GaAl2N3 (P3m1), -3% uniaxial strain along [0001], other dimensions held
functional: DFT (r2SCAN)
calculated band gap E_g: 3.70 eV
measured: GaAl2N3 (alloy, P63mc): band gap = 4.87 eV (film, optical transmittance and reflectance)

Ba3O2P2Se6 (P-3m1), biaxially strained by -1.5% in the (0001) plane
functional: DFT (PBEsol)
min. optical phonon freq. at Γ (imag. as negative): -31.61 cm^-1

Ge2Si (Imm2)
functional: GFN1-xTB (tight binding)
average volume per atom: 23.5 A^3/atom

Mo2NbSi6 (C222), biaxially strained by +2% in the (001) plane
functional: SevenNet-0 (machine-learned potential)
remark: without LO-TO splitting
highest phonon wavenumber at q = 0 (without LO–TO splitting): 392 cm^-1